Computed values

Compound	Symmetry	Case	Method	V/N [A^3/atom]	observed
YZnPS	R-3m, no. 166	-	rVV10	22.3	-
Cu2CdPbO2Te2	Fmm2, no. 42	at p = 2 GPa	DFT (PBEsol)	20.0	-
InGa2Al3Sb6	P3m1, no. 156	-	r2SCAN+SOC	30.2	-
Na2LiVS2Se2	P2, no. 3	-	r2SCAN+D3(BJ)-ATM	34.9	-
NaAsSe2	R-3m, no. 166	-	mBEEF	22.8	NaAsSe2 (Pc): volume 25.47 Å³/atom (100 K, diffraction)
ordered W0.75Mo0.25S0.75Se1.25	P3m1, no. 156	+2% (0001) biaxial strain	rVV10	20.9	-
Ca2Cu	I4/mmm	-	DFT (r2SCAN)	28.4	-
MgSnPAs	Cc, no. 9	-	DFT (PBEsol)	26.1	-
BaPtH2	R-3m, no. 166	-	DFT (r2SCAN)	19.1	-
ordered Si0.5Ge0.125Sn0.375	Cm, no. 8	-	vdW-DF2	28.3	-
Al2SnSi3O11	P1, no. 1	-	SevenNet-l3i5+D3(BJ) (machine-learned potential)	13.6	-
ordered PbSbO2Br0.5Cl0.5	Amm2, no. 38	-1.6% [001] uniaxial strain	BEEF-vdW	20.4	-